With LAK, we obtain for Nb2AlC MAX phase [P63/mmc] a longitudinal sound speed cl of 7.34 km s⁻¹, a speed of sound (shear) of 4.34 km s⁻¹ and a T_Debye of 581 K. Experiment gives it a longitudinal speed of sound of 7.125 km/s (polycrystal, ultrasonic speeds of sound), a transverse speed of sound of 4.31 km/s (by ultrasonic pulse echo, on a polycrystal) and a Debye temperature of 540 K (polycrystal, calorimetric, low-temperature heat capacity).
Calculations on V [Im-3m] with rev-vdW-DF2 yield a volume of 13 Å³ per atom. When it is measured, the volume is 13.86 Å³/atom (diffraction).
With rev-vdW-DF2, we obtain for rocksalt KH a formation energy of -0.3 eV/atom. Measurements on it find a formation enthalpy of -57.8 kJ/mol (298 K, standard heat of formation).
Calculations on Ba3NiTa2O9 [P-3m1] with r²SCAN+U, corrected for spin-orbit coupling yield a computed band gap Eg of 3.9 eV.
With PBE, we obtain for Y2Fe14B [P42/mnm] a magnetic moment per atom of 1.8 Bohr magnetons per atom. In the lab, Y2Fe14B (P42/mnm) shows a saturation moment per atom of 1.74 μB (magnetisation measurement).
With CAM-B3LYP, we obtain for Na2In2GeSe6 [Cc] (on the r2SCAN+rVV10 structure) a computed min. direct gap of 5.01 eV. Experiment gives it a band gap of 2.47 eV (monoclinic).
Calculations on PbCu2O2 [C2/c] with optB86b-vdW yield a lattice parameter a of 8.147 angstrom, a unit-cell parameter b of 8.284 angstrom, a unit-cell edge length c of 6.090 angstrom and a unit cell parameter beta of 132.83 deg. In experiments on it, a = 8.223, b = 8.289, c = 6.015 Å (diffraction, on the paper's own axes).
With r2SCAN, we obtain for zircon-type EuVO4 a computed band gap Eg of 0.5 eV.
Calculations on half-Heusler ZrCoSb [F-43m] with optB88-vdW yield a longitudinal sound speed cl of 5.47 km s⁻¹, a speed of sound (shear) of 3.09 km s⁻¹ and a T_Debye of 383 K. As measured, ZrCoSb (F-43m) has a longitudinal speed of sound of 5.623 km/s, a transverse speed of sound of 3.134 km/s (quoted via Li et al. 2015) and a Debye temperature of 399 K (from elastic constants, from measured speeds of sound).
With revPBE+D3, we obtain for vacancy-ordered double perovskite Cs2TeBr6 [Fm-3m] a volume of 38 Å³ per atom. Experiment gives it a volume of 35.71 Å³/atom (diffraction).
With LAK, we obtain for CaMn2O4 [Pbcm] a computed band gap Eg of 2.1 eV.
With PBE0, we obtain for BN [F-43m] (remark: without LO-TO splitting) a highest Γ-point phonon frequency of 1082 cm⁻¹. Measurements on it find a highest zone-centre phonon of 1056 cm⁻¹ (zinc blende (cubic), Raman scattering).
Calculations on BiSeI [Pnma] with BLYP (remark: it relaxed far from the starting structure) yield a lattice parameter a of 10.718 angstrom, a unit-cell parameter b of 4.445 angstrom and a unit-cell edge length c of 14.133 angstrom. In experiments on it, a = 8.707, b = 4.22, c = 10.584 Å (on the paper's own axes).
Calculations on L21 Ni2MnGa with revPBE yield a volume of 13 Å³ per atom.
Calculations on monoclinic GeP [C2/m] with revPBE (remark: it relaxed far from the starting structure) yield a formation energy of 0.0 eV/atom. Measurements on it find a formation enthalpy of -0.11 eV/atom (298.15 K).
With rev-vdW-DF2, we obtain for hexagonal CrH [P63/mmc] an elastic modulus C33 of 477 GPa, an elastic modulus C44 of 192 GPa and an elastic modulus C66 of 135 GPa.